Simulation summary

SnCu2SeS2 [C2/m] | PET-OMat-S (machine-learned potential) (remark: doubtful: it relaxed to a cell whose proportions differ from the given one's by over 8%) | bulk modulus K: 13 GPa
PdAuBi2 [P-3m1], at 2 GPa | PBEsol | bulk modulus K: 106 GPa
GaCoF6 [R-3] | PBEsol | bulk modulus K: 35 GPa
Rh3AgCu2Al2 [Pmmm] | PBEsol | bulk modulus K: 192 GPa
MoPt5Cu4 [P4/mmm] | EAM (force field) | bulk modulus K: 194 GPa
InRuO3 [Pnma] | SevenNet-0 (machine-learned potential) | bulk modulus K: 156 GPa
Cr2AlC [R3m] | HSE06 | bulk modulus K: 217 GPa [experiment: Cr2AlC (P63/mmc): bulk modulus 138 GPa (polycrystal, ultrasonic speeds of sound)]
CoAuSn [I4/mmm] | MACE-MPA-0 (machine-learned potential) | bulk modulus K: 92 GPa
Hf4ZrVN4 [Cm] | MACE-MPA-0 (machine-learned potential) | bulk modulus K: 193 GPa
Mg2Au2Ga [Fdd2] | PET-MAD-S 1.6 (machine-learned potential) | bulk modulus K: 68 GPa
La6Co2Pd [P-31c] | MACE-MPA-0 (machine-learned potential) | bulk modulus K: 25 GPa
Sc6YGaN8 [C2] | PET-OMAD-S (machine-learned potential) | bulk modulus K: 193 GPa
TaAl2C2 [P6_3/mmc] | PET-OMat-S (machine-learned potential) | bulk modulus K: 159 GPa
ZrRh4Au4 [I4/mmm] | PET-OMat-S (machine-learned potential) | bulk modulus K: 183 GPa
Sr3Ga [P4/mmm] | PBEsol | bulk modulus K: 19 GPa
Na2MgH4 [I4/mmm] | PET-OMat-S (machine-learned potential) | bulk modulus K: 31 GPa
Ni4IrCu2 [C2/m] | PBEsol | bulk modulus K: 231 GPa
CoGe4 [P3121] | SevenNet-0 (machine-learned potential) | bulk modulus K: 90 GPa
C10H12As2O4 [P-1] | rVV10 | bulk modulus K: 13 GPa
ZnSnSe [P3m1] | PBEsol | bulk modulus K: 58 GPa
InAl5As4Bi2 [P3m1] | PET-OMAD-S (machine-learned potential) | bulk modulus K: 54 GPa
ErMoN2 [R-3m] | MACE-MPA-0 (machine-learned potential) (remark: not the ground state) | bulk modulus K: 204 GPa
MgTiO3 [I4/m] | rigid-ion Morse (force field) | bulk modulus K: 76 GPa [experiment: MgTiO3 (R-3): bulk modulus 161 GPa (single crystal, high-pressure single-crystal X-ray diffraction)]
V2MoGe6 [C222] | PET-OMAD-S (machine-learned potential) | bulk modulus K: 152 GPa